[HSE06@PBE] gamma-TaNO (1 0 0), 6.2 Å thick layer: theoretical band gap = 3.83 eV [observed: bulk TaNO (C2/m): optical gap = 2.15 eV (roughly, at an unstated temperature)]